Simulation summary

Within DFT-LDA, Na2FeBr4 in Cmmm (parallel magnetic moments) is found to have a N(E) within ~0.4 eV of EF of 0.565 states/eV per atom, a spin polarization around the Fermi energy of -99.95 % and a largest on-site spin moment of 3.501 μB.
Within r²SCAN, Ca8BiPTe4Br2 in C222 is found to have a volume per atom of 31 A^3/atom.
Within HSE06+D3(BJ), C22H14N2 in P21/c (P = 1 GPa) is found to have a computed Eg (direct) of 2.797 eV.
Within SCAN, W2MoSe6 in P-6m2 (-0.75% equibiaxial strain in (0001)) is found to have a me* of 0.53 m_e.
Within rigid-ion Morse (force field), brownmillerite C2A (P = 2 GPa) is found to have a volume per atom of 11 A^3/atom.
Y3Ni2MnAl3 in P-62m (spins 120° spiral) was studied in WC, where its magnetization M equals 0.0 μ_B/atom.
Within vdW-DF-C09, ordered VS0.5Se1.5 in Pmm2 (fixed Mo2SSe3 cell) is found to have a N(E) within ~0.4 eV of EF of 0.469 states/eV per atom, a spin polarization around the Fermi energy of -19.23 % and a largest on-site spin moment of 0.963 μB.
NiZnGe6N6 in Fm-3m was studied in PET-OMat-S (machine-learned potential) (remark: without LO-TO splitting), where its maximum zone-center phonon frequency (no LO-TO splitting) equals 997 1/cm.
Li6TaBiO8 in Fmm2 (-3% strain applied along the [010] axis) was studied in evGW0@r²SCAN, where its computed electronic band gap equals 4.9 eV.
Experimentally, MoPt2 (Immm) has a volume of 14.77 Å³/atom (diffraction). MoPt2 in Immm was studied in GGA-PBEsol, where its volume per atom equals 15 A^3/atom.
In6N4PAs in P3m1 (at 6 GPa) was studied in r²SCAN, where its volume per atom equals 18 A^3/atom.
PtCo5Al6 in Cmmm was studied in DFT-LDA, where its N(E) within ~0.4 eV of EF equals 0.578 states/eV per atom, its spin polarization around the Fermi energy equals 5.44 % and its largest on-site spin moment equals 0.131 μB.